DFT results

* Ir7Al6Si8 in Im-3m, neutral Ir vacancy: r2SCAN total magnetic moment change ΔM upon vacancy formation 0.00 μ_B
* calcium carbide in R-3m, #166: r²SCAN+rVV10 bulk elastic modulus 76 GPa [experimental value: CaC2 (CaC2-I, tetragonal, I4/mmm): bulk modulus = 62 GPa (powder, in situ high-pressure XRD)]
* B1 O3 Ru1 in R-3c, #167: r2SCAN modulus of elasticity in shear 96 GPa, Young's modulus of elasticity 253 GPa
* In3Se4S in Cm, (001) surface: RPBE RPBE-calculated adsorption energy E_ads for COOH 0.10 eV
* O4 Sb1 Sc1 in P2/c, #13: r²SCAN+rVV10 electron band mass 0.58 m0
* Hf2Zr5B4N4 in R3m: r2SCAN ΔHf -1.47 eV per atom
* Ti2AlN in P63/mmc, (10-10) surface: the study of adsorption in HSE06 (starting from r²SCAN's structures) Cl adsorption energy (HSE06) -2.06 eV
* Bi1 Li1 S2 in Cmme, #67: an optimally tuned hybrid with spin-orbit coupling computed energy band gap 1.28 eV